[PET-MAD-S 1.6 (machine-learned potential)] In (I41/amd, no. 141): lowest Γ-point phonon frequency excluding acoustic modes (imaginary reported as negative) = -27.17 cm^-1
[GLLB-SC] TiGeSiO6 (P2, no. 3) (remark: doubtful): effective mass of electrons = 4.42 m_e
[r2SCAN] NiCoIrSi6 (Imm2, no. 44): average DOS within approximately ±0.2 eV of the Fermi level = 0.226 states/eV per atom
[r2SCAN] VHf2TiO8 (Pmmm, no. 47): net magnetic moment μ = 0.08 μB per atom
[PBE+D3(BJ)] SiC (P63/mmc, no. 194): calculated Eg^dir = 1.560 eV [expt.: SiC (cubic, F-43m): smallest direct gap 6.0 eV (300 K)]
[SevenNet-0+D3(BJ) (machine-learned potential)] MnO2 (Pnnm) (remark: not the ground state; doubtful): E − E(Pnma) = -9.32 meV/atom
[r2SCAN] ReNbS4 (P-6m2, no. 187): net magnetic moment μ = 0.08 μB per atom
[MACE-MPA-0+D3(BJ) (machine-learned potential)] WMo3S5Se3 (Cm), +2.4% biaxial strain in the (100) plane: strain-induced change in total energy = 17.60 meV/atom, mean biaxial stress (tension positive) = 5.951 GPa
[LDA] Pb2TiCrO6 (P4/mmm): average DOS within approximately ±0.2 eV of the Fermi level = 0.302 states/eV per atom, spin polarisation in the vicinity of the Fermi level = 91.01 %, highest spin moment of any atom = 1.743 μ_B
[r2SCAN] WHfO5 (C2, no. 5), +3.6% (100) biaxial strain: distance from W to its farthest first-shell neighbor = 2.107 Å, out-of-plane strain ε⊥ for the (100) orientation = -1.663 %
[LDA] ZrTe2, 2D slab: calculated bandgap energy = 0.00 eV
[r2SCAN] TiBaO3 (Pm-3m, no. 221), in the SrTiO3 lattice: modulus of rigidity (Hill average) = 147.2 GPa, VRH Young's modulus = 367.8 GPa, elastic stiffness constant C11 = 428.4 GPa, elastic stiffness constant C12 = 152.9 GPa, elastic stiffness constant C44 = 153.8 GPa [expt.: unstrained TiBaO3 (cubic, Pm-3m): Young's modulus 120 GPa (ceramic, above Tc), C11 214 GPa, C12 140 GPa, C44 119 GPa; unstrained TiBaO3 (tetragonal, P4mm): shear modulus 67 GPa (polycrystal, 293 K)]
[PET-OMat-S (machine-learned potential)] GeBiGaS4 (I-4m2, no. 119): volume per atom = 22.3 Å3/atom
[PBE] Sb2RuFeO6 (C2/m): ρ_calc = 6.427 g/cc, average distance from each atom to its closest neighbor = 2.005 Å, lattice parameter a = 5.912 Å, unit cell dimension b = 5.381 Å, c-axis lattice parameter = 8.063 Å, conventional-cell β = 90.17 °
[PET-OMat-S+D3(BJ) (machine-learned potential)] ZB InP, under uniaxial strain of +2.4% in the [001] direction, other dimensions fixed (remark: without LO-TO splitting): maximum zone-center phonon frequency (no LO-TO splitting) = 289 cm^-1 [expt.: unstrained InP (zincblende, F-43m): highest zone-centre phonon 308.2 cm⁻¹ (4.2 K, quoted from earlier work)]
[revTPSS] Zr2PbCaO6 (I-42m, no. 121), in the SrPbZr2O6 lattice: calculated Eg^dir = 3.302 eV
[PET-OMat-S (machine-learned potential)] antifluorite Li2S (Fm-3m): volume per atom = 15.4 Å3/atom [expt.: volume 15.62 Å³/atom (diffraction)]
[LDA] GaInPAs (P-4m2, no. 115), +1.5% (001) biaxial strain (remark: without LO-TO splitting): maximum zone-center phonon frequency (no LO-TO splitting) = 340 cm^-1
[MACE-MPA-0 (machine-learned potential)] Al4ScInN6 (Cm, no. 8): modulus of rigidity (Hill average) = 75.87 GPa, VRH Young's modulus = 196.0 GPa
[PBE] rosiaite-type CaSb2O6: calculated bandgap energy = 2.95 eV [expt.: band gap 3.6 eV (layered structure)]
[PBEsol] ZrHfMgSrO6 (Pmm2, no. 25): enthalpy of formation = -3.18 eV per atom
[PBEsol] CaLaSn6 (P4/mmm): enthalpy of formation = -0.56 eV per atom
[PET-OMat-S (machine-learned potential)] Sc2GaYN4 (Imm2): enthalpy of formation = -1.35 eV per atom
[PBEsol] C15 Al2Sc (remark: without LO-TO splitting): maximum zone-center phonon frequency (no LO-TO splitting) = 474 cm^-1
[PBE+U] W3VCs2O12 (Cm, no. 8): volume per atom = 15.7 Å3/atom
[PBEsol] B3 AgCl: E − E(Cmcm) = 95.86 meV/atom
[PBE] HgCdSeTe (Pmm2, no. 25): enthalpy of formation = -0.35 eV per atom
[PBE] L21 MnCo2Ti: net magnetic moment μ = 1.23 μB per atom
[PBEsol] Mn2YbSb2 (P-3m1, no. 164), -1% (0001) biaxial strain: lattice parameter a = 4.303 Å, c-axis lattice parameter = 7.323 Å, ρ_calc = 7.444 g/cc, average distance from each atom to its closest neighbor = 2.695 Å, shortest Mn–neighbor distance in the first coordination shell = 2.592 Å, distance from Mn to its farthest first-shell neighbor = 2.953 Å [expt.: unstrained Mn2YbSb2 (P-3m1): a = 4.524, c = 7.441 Å (300 K, powder XRD)]
[SevenNet-l3i5 (machine-learned potential)] NaInSnO4 (Pmc21) (remark: without LO-TO splitting): maximum zone-center phonon frequency (no LO-TO splitting) = 597 cm^-1
[LDA] NbPbSr2O6 (P4/mmm, no. 123): ρ_calc = 6.522 g/cc, average distance from each atom to its closest neighbor = 2.174 Å, lattice parameter a = 5.941 Å, c-axis lattice parameter = 4.122 Å, average nearest-neighbor distance at the 6-coordinate Pb site = 2.199 Å
[PBE] NbTaP2 (Imm2, no. 44), -0.5% uniaxial strain parallel to [100]: distance from Nb to its farthest first-shell neighbor = 2.542 Å, mean lateral strain ε_lat = 0.163 %